Calculated properties

Crystal  Symmetry  Case  Functional  Remark  Result  observed
ZrMnGe₂  P4/nmm  vanadium substituting for Mn, 1 in 8  r2SCAN meta-GGA  doubtful: the reference from which the result counts may be unsound  change in volume per atom 2.906 %  -
K4H3F  I4/mmm  neutral F vacancy, 32-atom cell, from the pure elements  PBEsol+D3(BJ)  doubtful: it includes the strain energy of another functional's geometry  formation energy 6.1 eV  -
Au₅Ag₂In₆Sb₂  P1  Ge substituting for In (site 4 of 6), 1 in 12  WC  -  density of states within about 0.4 eV of the Fermi level 0.327 states/eV per atom  -
TiPtNiZn  I-4m2  Ta substituting for Ti, 1 in 8  r2SCAN meta-GGA  -  density of states within about 0.4 eV of the Fermi level 0.675 states/eV per atom  -
Y4Ga2N  I4/mmm  -  HSE06 hybrid DFT  -  calculated band gap 0.0 eV  -
SrMgAg  -  thin (100)-oriented layer, about 9 Å thick (on the ordered crystal's own axes), with Hg for the outermost Ag  HSE12+SOC  doubtful  density of states within about 0.2 eV of the Fermi level 0.619 states/eV per atom  -
L12 TaRh₃  -  Mn substituting for Rh, 1 in 24  HSE06 hybrid DFT  -  density of states within about 0.4 eV of the Fermi level 0.371 states/eV per atom; spin polarisation near the Fermi level 7.87 %; net spin moment of the cell 3.157 μB; largest spin moment on one atom 4.133 μB  -
RuP  C2/m  -  WC  -  density of states within about 0.4 eV of the Fermi level 0.484 states/eV per atom  -
Zr₂TiZn₃  P4/mmm  -  DFT-LDA  doubtful: it includes the strain energy of another functional's geometry  formation energy -0.3 eV/atom  -
Sr₂Cu₃AuSn₄  P1  -  SevenNet-0 (machine-learned potential)  -  bulk modulus 55 GPa  -
Hf₂Ta₃NbC₆  P-1  neutral Ta antisite on the Hf site, 24-atom cell  r2SCAN+SOC  -  density of states within about 0.4 eV of the Fermi level 0.287 states/eV per atom  -
In2S3  P21/m  (100) surface, 12.4 Å film  HISS  -  calculated band gap 2.4 eV  bulk In2S3 (beta, tetragonal, I41/amd): band gap 2.0 eV (single crystal, optical absorption)